{"formula": "monoclinic PtSSe", "sg": "Cm, no. 8", "xc": "HSE06+D3", "mean interlayer spacing ⟨d⟩ [Å]": 5.195}
{"formula": "Cu3Au-type TiIr3(111)", "case": "8.9 Å thick layer", "xc": "HSE06", "vacuum work function [eV]": 4.92}
{"formula": "rhombohedral Ag5Al3", "sg": "R3m, no. 160", "case": "Li at the Ag position (site 4 of 5), 1 out of 20", "xc": "PBEsol", "ΔE_sub [eV]": -0.39}
{"formula": "trigonal Ru10CuRh5Pt4", "sg": "P3m1, no. 156", "case": "two solute atoms far from each other", "xc": "r2SCAN+rVV10", "D(E) averaged from about 0.4 eV below to about 0.4 eV above EF [states/eV per atom]": 1.081}
{"formula": "La2Pd4ZnAl3", "sg": "C222", "case": "Ba substituting for La, 1 in 8", "xc": "r2SCAN", "ΔE_sub [eV]": 1.06}
{"formula": "hexagonal Zr2Sn(10-10)", "sg": "P63/mmc, no. 194", "case": "8.7 Å thick layer", "xc": "r2SCAN", "mean distance to the closest neighbouring atom [Å]": 2.909, "slab thickness between the outermost nuclei [Å]": 7.531, "shortest interatomic distance d_min [Å]": 2.870}
{"formula": "monoclinic Ti3MoC4(010)", "sg": "C2/m, no. 12", "case": "6.1 Å thick layer", "xc": "PBEsol", "calculated band gap [eV]": 0.00}
{"formula": "wurtz-stannite Ag2CdSiS4", "case": "Bi at the Si position, 1 out of 4", "xc": "HSE06", "calculated largest Eg near the Fermi energy [eV]": 1.257, "calculated gap between the highest occupied and lowest unoccupied levels [eV]": 0.656, "total magnetization of the cell [μB]": 1, "maximum local spin moment [μB]": 0.190, "experimental value": "undoped Ag2CdSiS4 (Pmn21): band gap 2.56 eV (powder, diffuse reflectance)"}
{"formula": "orthorhombic IrRh(100)", "sg": "Pmmn, no. 59", "case": "12.1 Å thick layer", "xc": "MS0", "remark": "doubtful: it includes the strain energy of another functional's geometry", "surface energy σ [J m⁻²]": 3.18}
{"formula": "orthorhombic Ga3N2P(010)", "sg": "Cmc21, no. 36", "case": "8.8 Å thick layer", "xc": "PBEsol", "calculated lowest direct bandgap [eV]": 1.641}
{"formula": "tetragonal WVO4", "sg": "I41md, no. 109", "xc": "r2SCAN+D3(BJ)-ATM", "heat of formation [eV atom⁻¹]": -2.38}
{"formula": "tetragonal Na2InGaSe4(100)", "sg": "I-4, no. 82", "case": "10.1 Å thick layer", "xc": "PBEsol", "calculated lowest direct bandgap [eV]": 1.353}
{"formula": "Y6CSe3S2", "sg": "C2/m", "case": "(010) surface, 11.6 Å film", "xc": "SCAN+rVV10", "D(E) averaged from about 0.2 eV below to about 0.2 eV above EF [states/eV per atom]": 0.585}
{"formula": "orthorhombic Ga7AlP6As2", "sg": "Cmm2, no. 35", "case": "Sn at the As position, 1 out of 4", "xc": "HSE06", "remark": "doubtful: it includes the strain energy of another functional's geometry", "ΔE_sub [eV]": 1.58}
{"formula": "tetragonal SnHg3Se4", "sg": "I-42m, no. 121", "xc": "PBEsol", "calculated gap between the highest occupied and lowest unoccupied levels [eV]": 0.047}
{"formula": "ScHfCo2", "sg": "P4/mmm", "case": "neutral Hf vacancy, 32-atom cell", "xc": "r2SCAN+rVV10", "D(E) averaged from about 0.4 eV below to about 0.4 eV above EF [states/eV per atom]": 0.481, "spin polarization ratio near the Fermi energy [%]": 10.41, "total magnetization of the cell [μB]": 6.67, "maximum local spin moment [μB]": 1.144}
{"formula": "SrPb2F6", "sg": "Immm", "xc": "rev-vdW-DF2", "electron effective mass m* [m_0]": 0.74}
{"formula": "BaIrGe", "sg": "P4/nmm", "case": "Si substituting for Ge, 1 in 16", "xc": "r2SCAN", "D(E) averaged from about 0.4 eV below to about 0.4 eV above EF [states/eV per atom]": 0.537}
{"formula": "scheelite-type barium tungsten oxide", "case": "Lu at the Ba position, 1 out of 4", "xc": "r2SCAN", "ΔE_sub [eV]": 1.64}
{"formula": "monoclinic Sc3AsTe2", "sg": "C2/c, no. 15", "case": "neutral antisite Te on the Sc sublattice (site 2 of 2), simulation box of 36 atoms", "xc": "r2SCAN+rVV10+SOC", "D(E) averaged from about 0.4 eV below to about 0.4 eV above EF [states/eV per atom]": 0.470}
{"formula": "monoclinic Ta3NbV", "sg": "C2/m, no. 12", "xc": "PBEsol", "calculated band gap [eV]": 0.00}
{"formula": "In3Al2P5", "sg": "Cm", "xc": "SevenNet-l3i5 (machine-learned potential)", "mean atomic volume [A^3/atom]": 24.1}
{"formula": "rhombohedral magnesium hexafluorostannate", "sg": "R-3, no. 148", "case": "Bi at the Sn position, 1 out of 4", "xc": "PBEsol", "total magnetization of the cell [μB]": 1}
{"formula": "Si2Se", "case": "S at the Se position in a sheet, 1 out of 16", "xc": "HISS", "calculated largest Eg near the Fermi energy [eV]": 1.035, "calculated gap between the highest occupied and lowest unoccupied levels [eV]": 1.035}